DFT results

* ordered Mg₀.₂₅Zn₀.₅Hg₀.₂₅Se (#25), (001)-plane biaxial strain: -0.5%: MACE-MPA-0 (machine-learned potential) (remark: without LO-TO splitting) top zone-centre optical mode 281 cm⁻¹
* RuCoPdSi₆ (#156): PET-OMat-S (machine-learned potential) G_VRH 40.64 GPa, Young's modulus (Voigt–Reuss–Hill average) 111.6 GPa, second-order elastic constant C11 195.6 GPa, second-order elastic constant C12 121.3 GPa, second-order elastic constant C13 121.2 GPa, second-order elastic constant C33 200.8 GPa
* 4H-Ge, (101̄0)-plane biaxial strain: +2.25%: MACE-MPA-0 (machine-learned potential) elastic strain energy 11.17 meV/atom, average of the two in-plane principal stresses (tension taken as positive) 3.246 GPa
* BiSb₃Se₂Te₄ (#44): DFT (PBEsol) V/N 29.2 A^3/atom
* sinoite (Si₂N₂O), under 5 GPa: DFT (PBEsol) lattice parameter a 8.824 Å, b-axis length 5.416 Å, c-axis lattice parameter 4.804 Å, theoretical density 2.899 g/cm^3, mean nearest-neighbor separation 1.663 Å, shortest O nearest-neighbour distance 1.628 Å [experimental value: Si2N2O (Cmc21): a = 8.843, b = 5.473, c = 4.835 Å (diffraction, on the paper's own axes); Si2N2O (orthorhombic, Cmc21) at ambient pressure: density = 2.81 g/cm³ (theoretical (full) density)]
* Na₂Zn₂O₃ (#96): DFT (r2SCAN) lattice parameter a 6.162 Å, c-axis lattice parameter 9.361 Å, theoretical density 4.200 g/cm^3, mean nearest-neighbor separation 2.039 Å, shortest Na nearest-neighbour distance 2.294 Å, maximum distance from Na to its first-shell neighbors 2.437 Å
* ordered InP₀.₅As₀.₅ (#156): CHGNet 0.3.0 (machine-learned potential) V/N 28.0 A^3/atom
* ordered Si₃.₅Ge₁.₅C₂ (#160), under 3 GPa: DFT-LDA theoretical band gap Eg 0.00 eV
* TaW₂ (#69), [001] axis strained by +2.4%, remaining dimensions unchanged: DFT (PBE) D(E) averaged from about 0.2 eV below to about 0.2 eV above EF 0.463 states/eV per atom, mean Fermi velocity ⟨vF⟩ 7.416 10⁵ m/s
* ordered CdSe₀.₆₂₅Te₀.₃₇₅ (#156), (0001)-plane biaxial strain: -3%: revPBE (remark: doubtful: so small a gap may close between the k-points) theoretical band gap Eg 0.08 eV
* Co₃NiSi₄ (#146), under 3 GPa: DFT (r2SCAN) D(E) averaged from about 0.2 eV below to about 0.2 eV above EF 0.371 states/eV per atom
* TmVSi₂ (#141): DFT (PBE) V/N 17.1 A^3/atom
* tetragonal PdO: DFT (PBEsol) second-order elastic constant C44 28.05 GPa, νH 0.408, longitudinal sound velocity vl (polycrystalline) 5.291 km s⁻¹, polycrystalline transverse sound velocity 2.087 km s⁻¹, θD from elastic constants 305.2 K
* LiNbWO₆ (#146): DFT (PBE) heat of formation -2.40 eV atom⁻¹
* WReS₂Se₂ (#156): TPSS (remark: doubtful: it includes the strain energy of another functional's geometry) heat of formation -0.39 eV atom⁻¹
* rock-salt NiO, under 15 GPa: MACE-MPA-0 (machine-learned potential) V/N 8.9 A^3/atom [experimental value: NiO (Fm-3m) at ambient pressure: volume = 9.11 Å³/atom (diffraction)]
* Ge₃C (#187): DFT (PBE) compression modulus 75 GPa
* ordered Ba₀.₅Sr₀.₅F₂ (#129), (001)-plane biaxial strain: -0.5%: DFT (PBEsol) (remark: without LO-TO splitting) top zone-centre optical mode 355 cm⁻¹
* Ge₂N₂O (#36), (001)-plane biaxial strain: +0.5%: DFT (PBE) harmonic mean of the directional hole effective masses 1.577 mₑ, elastic strain energy 0.261 meV/atom, average of the two in-plane principal stresses (tension taken as positive) 0.898 GPa
* SnO₂ (#154): r2SCAN0 theoretical band gap Eg 4.36 eV [experimental value: SnO2 (P42/mnm): band gap = 3.5 eV (approximate)]
* AgBiSe₂ (#156), at the lattice parameters of AuBiSe₂: vdW-DF-C09 theoretical band gap Eg 0.00 eV [experimental value: unstrained AgBiSe2 (P-3m1): band gap = 0.6 eV (at an unstated temperature)]
* wurtzite GaN (#186), [0001] axis strained by -1.5%, remaining dimensions unchanged: GW (G₀W₀@PBE) theoretical band gap Eg 3.23 eV [experimental value: unstrained GaN (hexagonal, P63mc): band gap = 3.4 eV]
* CsNiI3 (P63/mmc): DFT (PBE) effective mass of electrons 1.70 mₑ
* NiP (#194): DFT (PBE) V/N 12.6 A^3/atom [experimental value: NiP (Pbca): volume = 12.72 Å³/atom (diffraction)]